Compound  Symmetry  Case  Functional  Remark  Average volume per atom [Å³ per atom]  lab value
Ga$_{2}$AsBi  I-42d  -  WC  -  27.0  -
Fe$_{5}$Si  P4/mmm  -  MS1  -  11.3  -
4H-zinc sulphide  P6$_{3}$mc  uniaxial strain ∥ [0001]: +1%  PBEsol  -  19.3  unstrained ZnS (4-layer polytype, P63mc): volume = 19.81 Å³/atom (diffraction)
CaPdSi$_{3}$  Cmmm  -  PBEsol  -  18.0  -
Cr$_{4}$Fe$_{2}$AlGa  Pmmn  -  r2SCAN  -  11.4  -
Ca$_{2}$IrO$_{4}$  Cmce  at 8 gigapascals  PBEsol  -  11.9  Ca2IrO4 (P-62m) at ambient pressure: volume = 11.70 Å³/atom (diffraction)
Pt$_{5}$GaAs  P4/mmm  -  PET-OMat-S (machine-learned potential)  -  16.1  -
KGaTe2  Cccm  -  PBEsol  -  34.8  -
Zr$_{4}$Rh$_{4}$Sb$_{3}$As  P-43m  -  SevenNet-l3i5 (machine-learned potential)  -  20.9  -
FePb$_{2}$C$_{6}$P$_{6}$  P-3  -  LDA  -  20.3  -
Mn$_{2}$PbAl  P4/mmm  -  r2SCAN  doubtful  18.6  -
Hf$_{6}$Sn$_{2}$As  P-62m  -  r2SCAN  -  21.0  -
Sn3Pb2Si3  P3m1  at 2 GPa  r2SCAN  -  29.4  -
Cs$_{2}$InCrBr$_{6}$  Fm-3m  -  PBEsol  not the ground state  33.3  -
BaRu$_{3}$Cu$_{2}$  P6/mmm  -  HSEsol  -  16.6  -
LuNi$_{2}$TaO$_{6}$  R3  -  CAM-B3LYP  -  11.4  -
NbPd$_{2}$  Immm  at 6 gigapascals  HSE12s  -  15.0  -
In$_{4}$SnSb$_{2}$Se  I-42m  -  vdW-DF-C09  -  34.4  -
Hg$_{3}$SeTe$_{2}$  Cc  -  PBEsol  -  32.6  -
L12 VPd$_{3}$  -  uniaxial strain ∥ [001]: +3%  MEAM (force field)  -  14.6  unstrained VPd3 (I4/mmm): volume = 14.34 Å³/atom (diffraction)
antifluorite magnesium germanide  -  uniaxial strain ∥ [001]: +2%  SCAN  -  21.7  -
ScAgZn$_{6}$  P4/mmm  -  PBEsol  -  15.2  -
Y4Co4Ga  C2/m  -  r²SCAN+rVV10  -  18.7  -
bromoform (CHBr3)  P63  at 8 GPa  HSE06+D3  -  17.6  -
hexachlorobenzene (C$_{6}$Cl$_{6}$)  P2$_{1}$/c  -  LDA  -  17.3  -
Sn$_{3}$Ge$_{7}$Pb$_{2}$  Cm  -  rev-vdW-DF2  -  30.3  -
InCuTiCl$_{6}$  P312  biaxial ε$_{∥}$ = +0.75%, (0001) plane  PET-OMAD-S (machine-learned potential)  -  25.3  -
InGa$_{2}$Al$_{3}$P$_{6}$  P3m1  -  WC  -  21.3  -
In$_{2}$GaAlP$_{4}$  R3m  biaxial ε$_{∥}$ = +1.6%, (0001) plane  PBEsol  -  23.3  -
Ru$_{4}$IrCo  P3m1  -  PBEsol  -  13.0  -
CrPt$_{5}$As  P4/mmm  -  OFR2  -  15.6  -
BaPdZn$_{3}$  Pm-3m  at 2 gigapascals  HSE06  -  23.1  -